First-principles data

crystal	space group	case	experiment	functional	remark	largest atomic spin magnetic moment [Bohr magnetons]
epsilon-FeSi	P213	(001) surface, 4.4 Å film	-	optB88-vdW	-	2.083
cubic perovskite SrCrO$_{3}$	Pm$\bar{3}$m	-	SrCrO3 (tetragonal perovskite, P4/mmm): ordered moment = 0.8 μB (for Cr, minority tetragonal phase)	DFT (PBE)	-	1.421
monoclinic InAlO$_{3}$	Cm	neutral In monovacancy (4-fold site), simulation box of 30 atoms	-	r2SCAN meta-GGA	doubtful	0.728
SiSSe	-	As incorporated on the Se sublattice in a sheet, 1/12 substitution	-	DFT (PBE)	-	0.112
(001) cubic MnS$_{2}$ surface	Pa$\bar{3}$	thickness t = 5.5 Å	-	DFT-LDA	-	2.833
rhombohedral Gd$_{2}$O$_{3}$	R$\bar{3}$c	-	-	DFT (PBEsol)	-	6.778
monoclinic ZnCuSi$_{2}$O$_{6}$	Cm	-	-	HSE06 hybrid DFT	-	0.638
cubic Sr$_{2}$NiWO$_{6}$	Fm$\bar{3}$m	-	Sr2NiWO6 (I4/m): ordered moment = 1.9 μB (for Ni, give or take 0.2, at 1.5 K, by neutron diffraction, on a powder)	DFT (PBEsol)	-	1.573
monoclinic Y$_{6}$Sc$_{6}$In$_{3}$SiN$_{14}$	Cm	-	-	DFT-LDA	doubtful	0.000
SrCuFeO3 (strontium copper iron oxide)	Amm2, orthorhombic	(010) face, d_slab = 7.9 Å	-	PBEsol+U	-	3.603
triclinic CuSe$_{2}$O$_{5}$	P$\bar{1}$	-	CuSe2O5 (C2/c): ordered moment = 0.52 μB (for Cu, at 6 K, by neutron diffraction, on a single crystal)	r2SCAN+rVV10	-	0.620
InAlS3	R32	Zn substituting for In, 1 in 6	-	PBE+D3(BJ)	-	0.125
(10$\bar{1}$0) NiAs-type CrTe surface	P6$_{3}$/mmc	thickness t = 7.1 Å	-	DFT (PBE)	-	3.718
rhombohedral CrTiN$_{2}$	R$\bar{3}$m	-	-	HSEsol	doubtful	2.662
rhombohedral CrF$_{3}$	R$\bar{3}$c	-	ordered moment = 3 μB (for Cr, 4.2 K)	DFT (PBE)	-	2.406
(100) tetragonal TiVO$_{4}$ surface	P$\bar{4}$2$_{1}$m	thickness t = 9.1 Å	-	r2SCAN meta-GGA	-	1.465
orthorhombic MgZnF$_{4}$	Cmmm	neutral F monovacancy (next to 2 Mg and 1 Zn), 24-atom simulation cell, -2% equibiaxial strain parallel to (001), a {001} plane of the underlying tetragonal lattice	-	TPSS	-	0.269
rhombohedral GaAlP$_{2}$	R3m	neutral P monovacancy (next to 1 Al and 3 Ga), simulation box of 28 atoms	-	DFT (PBE)	-	0.186
TiVO3	R3c	-	-	r2SCAN meta-GGA	not the ground state	2.296
MnCoF4	-	(100) film, about 10 Å thick ({110} on the underlying tetragonal axes), with Cl for the outermost F	-	r2SCAN meta-GGA	-	4.234
monoclinic Si$_{12}$CN$_{15}$	Pm	-	-	r2SCAN meta-GGA	-	0.386
monoclinic CdMnCl$_{4}$	C2/m	-	-	LDA+U	-	4.572
monoclinic SiGe$_{5}$N$_{8}$	Pm	neutral Ge monovacancy (site 2 of 5), simulation box of 28 atoms	-	DFT (PBE)	doubtful	0.693
rhombohedral CrBr$_{3}$	-	-	ordered moment = 2.74 μB (rhombohedral layered, for Cr, 6 K, neutron powder diffraction)	DFT-LDA	-	3.173